DFT results

Q: What does r²SCAN give for PdBr₂ (palladous bromide) (space group P2₁/c, monoclinic)?
A: The incompressibility is 12 GPa.

Task: estimate the r2SCAN, for the best-conducting or the mean polarisation result for CaLa₃Rh₈ (space group R3m, rhombohedral) (remark: above a zero of ε1 at 0.57 eV that is too damped to count).
Answer: lowest plasmon resonance energy (max-conductivity or avg. polarization) 10.20 eV

Task: estimate the r²SCAN result for Pd₃Te₂ (space group Cmcm, orthorhombic).
Answer: shear modulus 28 GPa and modulus of elasticity 77 GPa

Q: What does r2SCAN+rVV10 give for Na₂SnBrCl₃ (space group Imm2, orthorhombic)?
A: The incompressibility is 22 GPa.

Task: estimate the r2SCAN+rVV10 result for HgTaS₂ (space group P6̄m2, hexagonal).
Answer: cell volume per atom 21.5 Å³ per atom

Task: estimate the r²SCAN result for Nd2MoO6 (space group C2/c).
Answer: shear modulus 53 GPa and modulus of elasticity 137 GPa

Q: What does Boltzmann transport at a constant relaxation time (r2SCAN's bands fitted to HSE06's, with spin-orbit coupling) give for CsTl₃Br₄ (space group Pm3̄m, cubic) (temperature: 600, bands: hse06, doping: 21)?
A: The (S²σ)_max for hole doping (CRTA, τ = 10 fs, T = 600 K) is 22.6 μW/(cm K²), the doping-optimized p-type power factor along the most favorable axis at 600 K for a 10 fs scattering time is 22.6 μW/(cm K²) and the p-type PF_best/PF_worst at 600 K and the optimal doping for the best axis is 1.0.

Q: What does r2SCAN+rVV10, for the best-conducting or the mean polarisation give for AgCuZnAlSe₄ (space group I4̄, tetragonal) (remark: above a zero of ε1 at 1.30 eV that is too damped to count)?
A: The lowest plasmon resonance energy (max-conductivity or avg. polarization) is 15.83 eV.

Task: estimate the r²SCAN result for Li₅Ti₈O₁₆ (space group P4̄2m, tetragonal) (remark: the magnetic order is undecided).
Answer: min(E_non-FM) − EFM 4 meV per magnetic atom

Q: What does GGA-PBEsol give for the (001) surface plane of Sr₂NbO₄ (space group I4/mmm, tetragonal)?
A: The surface energy σ is 0.80 J m⁻².

Q: What does r2SCAN+rVV10 give for the (101̄3) surface plane of LiBaSb (space group P6₃/mmc, hexagonal) (remark: perhaps lowered by a distortion)?
A: The surface energy σ is 0.71 J m⁻².

Task: estimate the HSE06 result for Ga₂GeAs₂ (space group Imm2, orthorhombic).
Answer: theoretical direct gap Eg^dir 1.22 eV

Q: What does r²SCAN give for Ti6Si2P (space group P-62m)?
A: The ΔEf is -0.90 eV per atom.

Task: estimate the r²SCAN result for ScRhSe (space group F4̄3m, cubic).
Answer: ΔEf -1.17 eV per atom

Task: estimate the r2SCAN+rVV10 result for the (111̄) surface plane of CuGaTeSe (space group Cc, monoclinic).
Answer: surface energy σ 0.57 J m⁻²

Task: estimate the r²SCAN result for Nb₂V₃Si (space group P6₃/mmc, hexagonal).
Answer: r2SCAN resistivity of a square wire of width 8 nm at room temperature 48.0 μΩ·cm

Q: What does r²SCAN give for MnAg₃ (space group Pm3̄m, cubic)?
A: The incompressibility is 98 GPa.

Q: What does Boltzmann equation in PET-OMat, on a structure that the potential relaxed and DFT didn't give for Ba₃Gd₂Te₂O₁₂ (space group P4₂/mcm, tetragonal) (temperature: 300)?
A: The relative coherence contribution to the lattice thermal conductivity at room temperature (BTE, machine-learned potential) is 12.09 %, the four-phonon scattering rate normalized to the total rate for heat-carrying phonons at room temperature (BTE with MLP force constants) is 7.0 %, the MLIP-BTE mean free path Λ50 at 50% thermal conductivity accumulation at room temperature is 18.8 nm, the κL along a at room temperature (MLIP, BTE) is 2.59 W m-1 K-1, the phononic thermal conductivity κph parallel to the crystallographic b axis at room temperature from the BTE with a machine learning potential (MLP) is 2.59 W m-1 K-1 and the lattice contribution to the c-axis thermal conductivity at room temperature from Boltzmann transport theory with a machine learning potential (MLP) is 3.31 W m-1 K-1.

Task: estimate the r²SCAN result for the (100) surface plane of MnGeO₄ (space group Pmmm, orthorhombic) (remark: may be polar).
Answer: surface energy σ 1.26 J m⁻²

Q: What does evGW0 from r2SCAN give for YOF (yttrium oxide fluoride) (space group P2₁/m, monoclinic)?
A: The minimum vertical QP gap in eigenvalue-only self-consistent GW with fixed W (evGW0) is 7.83 eV.
In the lab, YOF (R-3m) shows a band gap of 7.2 eV (powder).

Task: estimate the Slack's formula on r2SCAN's elastic constants result for TlBiO₃ (space group R3c, rhombohedral).
Answer: phonon thermal conductivity at room temperature (Slack model) 0.2 W m-1 K-1

Q: What does r2SCAN0 give for Sr₃Lu₄O₉ (space group R32, rhombohedral)?
A: The ε_inf is 3.38, the wavenumber of the lowest optical phonon at the Γ point is -49 cm⁻¹ and the highest zone-centre vibrational frequency including the LO shift is 697 cm⁻¹.

Task: estimate the r²SCAN result for the (010) surface plane of GdBiCr₂O₆ (space group Pmn2₁, orthorhombic).
Answer: VBM depth below vacuum 5.07 eV

Task: estimate the r2SCAN+rVV10 result for NaC4 (space group C2/m).
Answer: cell volume per atom 16.0 Å³ per atom

Task: estimate the r²SCAN result for rock-salt bismuth monoselenide.
Answer: theoretical density 8.32 g cm⁻³, E_compound − E_competing phases 231 meV per atom, cohesive energy Ec 2.53 eV per atom and electronic density of states at the Fermi level N(EF) 0.76 per eV per atom
In the lab, BiSe (nevskite, P-3m1) shows a density of 8.31 g/cm³ (from X-ray cell).

Q: What does r2SCAN+U give for Ba₂CuTeO₆ (space group I4/mmm, tetragonal)?
A: The cell volume per atom is 13.6 Å³ per atom.
Measurements on Ba2CuTeO6 (I4/m) find a volume of 13.50 Å³/atom (diffraction).

Q: What does HSE06 with independent particles give for double perovskite bismuth iron chromium oxide (wavelength: 193)?
A: The α at 193 nm based on the HSE06 electronic structure is 87.85 per μm and the independent-particle optical dielectric constant from the HSE06 band structure is 5.80.

Task: estimate the r2SCAN+U result for La₃Ga₃Cr₂O₁₂ (space group Ia3̄d, cubic).
Answer: site magnetic moment (max.) 2.48 Bohr magnetons, saturation magnetic polarisation Js 0.00 T and min(E_non-FM) − EFM -1 meV per magnetic atom

Q: What does r²SCAN give for NaGa3N3H (space group P3m1) (temperature: 300)?
A: The phonon thermal conductivity κph in the direction where it is highest, from the Boltzmann equation with r2SCAN at room temperature is 47.40 W m-1 K-1, the average lattice thermal conductivity κL at room temperature without isotope scattering (Boltzmann transport equation, r2SCAN) is 35.70 W m-1 K-1, the Γ_4ph/Γ_total of heat-carrying phonons at room temperature (r2SCAN, BTE) is 9.4 %, the r2SCAN BTE mean free path Λ50 at 50% thermal conductivity accumulation at room temperature is 62.7 nm, the r2SCAN phonon thermal conductivity in the a direction at room temperature from Boltzmann transport theory is 47.40 W m-1 K-1 and the lattice thermal conductivity along the b axis at room temperature (BTE, r2SCAN) is 47.40 W m-1 K-1.

Task: estimate the r2SCAN+rVV10 result for Dy₆MgSc₂HfSe₁₁S₃ (space group P2/m, monoclinic).
Answer: maximum-to-median ratio of the three principal plasma frequencies 7.5

Task: estimate the r²SCAN result for PaSn2Ge (space group P4/mmm).
Answer: cell volume per atom 23.0 Å³ per atom

Task: estimate the r2SCAN+U result for Cs₂Mo₄O₁₃ (dicesium tetramolybdate) (space group P6₃, hexagonal).
Answer: shear modulus 15 GPa and modulus of elasticity 38 GPa